La6Ni2In2SbS13 (space group P3) was studied in r2SCAN+rVV10 (remark: not the ground state), where its calculated largest energy gap near the Fermi level equals 0.705 eV.
Within HSE12s, a (001)-oriented surface of dilithium peroxide (space group Pnma) (film thickness 12.3 Å) (remark: doubtful: it includes the strain energy of another functional's geometry) is found to have a surface energy γ of 0.93 J/m2.
Within LDA, a (112̄0)-oriented surface of VPdS₂ (space group P6̄m2) (film thickness 6.1 Å) (remark: doubtful: it includes the strain energy of another functional's geometry) is found to have a surface energy γ of 1.43 J/m2.
Within HSE06, Li₄SeO₅ (space group C2/c) is found to have a calculated smallest valence-to-conduction band gap at the same k-point of 5.039 eV.
Within WC, Ta₄Re₂MoIr (space group Pmmm) (remark: doubtful: it includes the strain energy of another functional's geometry) is found to have an alloy formation enthalpy from the Pmmm parent compounds Ta₄Mo₃Ir and Ta₄Re₃Ir of -17.12 meV per atom.
Fe7Si (space group I4/mmm) was studied in r2SCAN, where its net magnetization equals 2.09 μB per atom.
The (010) surface of NbV2W3Mo6 (space group Cmmm) (9.4 Å film) was studied in r2SCAN, where its electronic DOS in a window of about ±0.2 eV centered on the Fermi energy equals 0.881 states/eV per atom.
Within PBEsol+SOC, a substitutional Au impurity at the Ge site in post-perovskite magnesium metagermanate (space group Cmcm) (1/6 substitution) (remark: doubtful: the moment doesn't fit the electron count, so bands are partly filled on this k-mesh) is found to have a calculated largest energy gap near the Fermi level of 1.125 eV and a calculated electronic gap between occupied and empty levels of 0.000 eV. Measurements on undoped MgGeO3 (Pbca) find an optical gap of 5.68 eV (polycrystal, 295 K, diffuse reflectance).
Within r2SCAN, a substitutional Mn impurity at the Cu site (site 1 of 4) in PdAu₂Cu₄Sn₅ (space group P3m1) (1/12 substitution) (remark: doubtful) is found to have a total spin magnetic moment of the cell of 3.36 Bohr magnetons.
Within BLYP, a (010)-oriented surface of Au₄Cu₅Zn (space group C2/m) (film thickness 3.9 Å) (remark: doubtful: it includes the strain energy of another functional's geometry) is found to have a surface energy γ of 0.86 J/m2.
Within r2SCAN+rVV10, a neutral Ta vacancy (site 1 of 3) in Ta3MoSi2C6 (space group P3m1) (48-atom cell) is found to have an electronic DOS in a window of about ±0.4 eV centered on the Fermi energy of 0.378 states/eV per atom.
A (112̄0)-oriented surface of Hf₂CN₄ (space group P3̄m1) (film thickness 8.8 Å) was studied in HSE06, where its electron affinity χ equals 2.63 eV.
Within TM, a sheet of InSiTe₃ (space group C2/m) (number of layers: 2) is found to have an electron affinity χ of 4.40 eV.
Within HSE06, the (101) surface of Sc4HfCu5 (space group P4/mmm) (9.4 Å film) is found to have a calculated electronic band gap of 0.00 eV.
Within HISS, a (001)-oriented surface of Co₂Pt₃Ni₄ (space group C2/m) (film thickness 11.1 Å) (remark: doubtful: it includes the strain energy of another functional's geometry) is found to have a surface energy γ of 1.60 J/m2.
Fr₃Sb (space group I4/mmm) was studied in HSE06, where its calculated electronic band gap equals 0.48 eV.
Within HSE06, PtCu₆ (space group R3̄m) (remark: doubtful: it includes the strain energy of another functional's geometry) is found to have a formation energy from the elements of -0.06 eV atom⁻¹.
Within HSE06, a neutral Zn-on-Sc antisite (next to 1 Ni, 6 Sc and 7 Zn) in Sc6NiZn5 (space group Cmmm) (36-atom cell, from the pure elements) (remark: doubtful: it includes the strain energy of another functional's geometry) is found to have a formation energy of 0.71 eV.
Within PBEsol, a (10-10) film of TiV₂ (around 13 angstroms thick, outermost vanadium swapped out for tantalum) is found to have a mean NN distance of 2.530 Å, a thickness t measured between outermost atomic centres of 11.77 Å and a distance from a substituted site to the nearest host atom in the film of 2.589 Å.
A (100)-oriented surface of Ga₄AlSb₅ (space group I4̄m2) (film thickness 6.5 Å) was studied in LDA, where its ionization potential equals 4.84 eV.
A neutral vacant Au site (8-fold site) in BaAu₃Si (space group C2/m) (30-atom host supercell, chemical potentials taken from the elemental phases) was studied in BEEF-vdW (remark: doubtful: it includes the strain energy of another functional's geometry), where its formation energy equals 0.40 eV.
Within PBEsol, a (101̄0)-oriented surface of GdNiAl (space group P6̄2m) (film thickness 5.9 Å) is found to have a work function Φ of 2.89 eV.
A neutral vacant I site (next to 1 I and 3 Sr) in SrI₄ (space group P1̄) (I-rich environment, 30 atoms per supercell) was studied in r2SCAN, where its formation energy equals 1.83 eV.
Within r2SCAN, Ti₂NiAl (space group I4/mmm) is found to have a volume of 14.5 Å³/atom.
Within r2SCAN, Cd₂Hg₃S₂Se₃ (space group Cm) is found to have an alloy formation enthalpy from the Cm parent compounds Cd₅S₂Se₃ and Hg₅S₂Se₃ of 4.151 meV per atom.
A substitutional Se impurity at the I site (5-fold site) in Cs₃LaI₆ (space group P4₂/m) (1/24 substitution) was studied in HSE06, where its substitutional energy equals 1.91 eV.
Within HISS, a (010)-oriented surface of Cd₂Hg₂STe₃ (space group Cm) (film thickness 6.7 Å) is found to have an electron affinity χ of 3.92 eV.
P substituting for S (site 1 of 3) in BeLa3LuS7 (space group P63) (1 in 14) was studied in PET-OMat-S+D3(BJ) (machine-learned potential), where its substitutional energy equals 3.13 eV.
Within HSE06, a (100)-oriented surface of Ca₂Pd₆Sb (space group C2/m) (film thickness 4.7 Å) (remark: doubtful: it includes the strain energy of another functional's geometry) is found to have a surface energy γ of 1.04 J/m2.
Mn₂CoPtNi₈ (space group P2/m) was studied in r2SCAN, where its electronic DOS in a window of about ±0.4 eV centered on the Fermi energy equals 0.804 states/eV per atom, its spin polarization P close to the Fermi level equals -54.08 % and its highest spin moment of any atom equals 3.645 Bohr magnetons.
MoFe₂Co₂ (space group P1̄) was studied in r2SCAN+rVV10 (remark: doubtful: it includes the strain energy of another functional's geometry), where its alloy formation enthalpy from the I4/m parent compounds MoFe₄ and MoCo₄ equals -42.38 meV per atom.
A substitutional In impurity at the Sn site (next to 2 Ge, 1 Si and 1 Sn) in Sn₃Ge₄Si₅ (space group Cm) (1/6 substitution) was studied in r2SCAN, where its substitutional energy equals 0.10 eV.